Si5C3Ge2 (I-4m2, no. 119), ε_biax = -1.6% in the (001) plane by PET-OMAD-S (machine-learned potential) (remark: without LO-TO splitting) -> top zone-centre optical mode 748 cm⁻¹
Bi4Sb2Se3 (P-3m1, no. 164), fixed Bi4As2Se3 cell by HSE06+D3 (remark: without LO-TO splitting) -> top zone-centre optical mode 175 cm⁻¹
wurtzite ZnTe (P63mc), -1.5% uniaxial strain along [11-20] by PET-OMat-S (machine-learned potential) -> volume 29.4 Å³ per atom [measured: unstrained ZnTe (P63mc): volume 27.59 Å³/atom (diffraction)]
Ca2Pd3As (R-3m, no. 166) by HSE06 (remark: without LO-TO splitting) -> top zone-centre optical mode 224 cm⁻¹
Ta2Co3Cu (R-3m, no. 166) by EAM (force field) -> volume 13.1 Å³ per atom
NbIrPb (F-43m) by PBE0+SOC -> Hill-averaged Poisson ratio 0.337, vL (polycrystal) 4.509 km/s, polycrystalline transverse sound velocity 2.236 km/s, Debye temperature (elastic) 273.6 K
Cd3Hg2Se5 (R3m, no. 160), ε_biax = +0.5% in the (10-10) plane by PET-OMat-S (machine-learned potential) (remark: without LO-TO splitting) -> top zone-centre optical mode 176 cm⁻¹
Ta8AlGaGe2 (P422), -1.2% biaxial strain in the (001) plane by PET-OMAD-S (machine-learned potential) (remark: without LO-TO splitting) -> top zone-centre optical mode 402 cm⁻¹
Ti4InC2Se (P-6m2) by PBEsol -> DOS near EF (about ±0.2 eV) 0.270 states/eV per atom, Voigt–Reuss–Hill shear modulus 115.5 GPa, Hill Young's modulus EH 276.7 GPa, C11 315.9 GPa, C12 76.22 GPa, C13 75.91 GPa
Sr2MgZn (P4mm) by r2SCAN -> density ρ 3.258 g/cm3, average nearest-neighbor distance ⟨dNN⟩ 3.250 Å, unit-cell parameter a 3.793 Å, c-axis length 9.383 Å, ⟨dNN⟩ (Zn site, 4-fold coordination) 2.982 Å
SrYAl2Ga2 (Imm2, no. 44) by PBEsol -> polycrystalline transverse sound velocity 3.067 km/s, Debye temperature (elastic) 368.3 K
Ta6CN2 (P-31m, no. 162) by HISS+SOC -> volume 13.2 Å³ per atom
In2Ga3AlSb6 (Pmm2) by r2SCAN (remark: doubtful: the gap is so narrow that the bands may be inverted) -> reciprocal of the direction-averaged inverse hole effective mass 0.060 m_e
Hf4PdPt3Ge4 (P-43m, no. 215), fixed Ti4PdPt3Ge4 cell by HSE06 (remark: without LO-TO splitting) -> top zone-centre optical mode 260 cm⁻¹
ZnGa2GeN4 (I-42m), +4.5% biaxial strain in the (001) plane, other dimensions held by PET-MAD-S 1.6+D3(BJ) (machine-learned potential) -> E_strain 53.65 meV atom⁻¹, mean biaxial stress (tension positive) 15.51 GPa
Ga5PAs4 (I-4m2, no. 119), ε_biax = +0.8% in the (001) plane by TM (remark: doubtful: the cell may not be fully relaxed) -> volume 22.2 Å³ per atom